Simulation summary

| crystal | space group | case | functional | result | measured |
|---|---|---|---|---|---|
| Cd2 Hg1 S3 | Cc | - | r²SCAN+rVV10 | average volume per atom 25.2 Å3/atom | - |
| Ta2Mn | I4/mmm | (110) surface, no spin | r2SCAN | surface energy per unit area 3.05 J/m^2 | - |
| spinel magnesium indium sulfide | - | - | G0W0 with the Bethe-Salpeter equation (from r²SCAN) | G0W0-BSE energy of the first direct exciton 2.97 eV | - |
| HfZrO4 | P21/c | - | HSE06 | calculated direct gap E_g^dir 5.37 eV | - |
| S32 Ti15 W1 | R3̄m | - | r²SCANh | net magnetization 0.04 μ_B/atom | - |
| In1 O3 Sb1 | Pna2₁ | - | r2SCAN | B_0 104 GPa | - |
| In1 Sb1 Se1 | Pnma | - | rev-vdW-DF2 | formation energy from the elements -0.33 eV/atom | - |
| CaLaGa3O7 | Cmm2 | - | an estimate of Ce³⁺'s light (r²SCAN+U ΔSCF and a learned potential's force constants, scaled to measurement) | estimated E_em (Ce³⁺, 5d→4f) 3.12 eV | - |
| I1 K1 O6 Ti1 | P312 | - | HSE06 | calculated E_g 3.82 eV | - |
| (101) Ag2 Ca1 Ga1 surface | Pnma | - | r2SCAN | surface energy per unit area 0.84 J/m^2 | - |
| Cu2ZnSiS4 | Pmn21 | - | HSE06 | calculated E_g 2.72 eV | band gap 2.97 eV (wurtz-stannite, 300 K, indirect) |
| Ag7 Mg1 | Fm3̄m | - | r2SCAN | G-modulus 27 GPa; Young's modulus 74 GPa | - |
| (101̄0) NiAs-type niobium monosulfide surface | - | - | r2SCAN | WF 4.07 eV | - |
| In7 Ir2 La1 | I4/mmm | - | RPA on RPBE's orbitals, for r²SCAN's lowest face | surface energy γ (RPA) 1.04 J/m^2 | - |
| CuAu-ordered Ga₀.₅Al₀.₅As | P4̄m2 | - | r²SCAN+rVV10 | elongation of the Wulff shape 1; equilibrium crystal shape (ECS) flatness 1.013; Wulff area ratio A_{hkl}/A_total for the dominant form 62 %; area-weighted mean surface energy from the Wulff construction 0.93 J/m^2; energy of formation for a particle 5 nanometres in size -0.348 eV/atom; Wadell sphericity of the Wulff polyhedron 0.92 | - |
| ordered Mg₀.₂₅Cd₀.₇₅S | P4̄m2 | - | r2SCAN | r2SCAN-calculated ε_inf 4.97 | - |
| Ba2 In1 Se5 Y1 | Cmc2₁ | neutral Se monovacancy, Se-rich conditions | r²SCAN+rVV10 | E_form 2.07 eV | - |
| YTa3N6 | Ia-3 | - | PBEsol | G-modulus 96 GPa; Young's modulus 252 GPa | - |
| (130) B1 N2 Zr4 surface | Cmcm | - | r2SCAN | WF 3.43 eV | - |
| CaAl2Si2-type BaMg₂As₂ | - | - | G0W0 with spin-orbit coupling | calculated E_g 1.98 eV | - |
| Bi2 Ca2 Se5 | P3̄m1 | - | r2SCAN | r2SCAN-calculated ε_inf 9.14 | - |
| Cu1 In1 O1 S1 | C2/m | - | HSE06 | calculated E_g 0.00 eV | - |
| Ag2 Cd1 Ge1 S3 Se1 | Cm | - | r2SCAN | theoretical density 5.03 g/cm³; formation energy with respect to competing phases 15 meV atom⁻¹; cohesive energy 3.17 eV/atom | - |
| Fe1 Mn1 Nb4 O12 | P2₁2₁2 | - | a search for hops corrected in HSE06 (with a learned potential, which alone relaxed some or all structures) | E_m (Cu_i, lowest-barrier path, HSE06) 0.118 eV | - |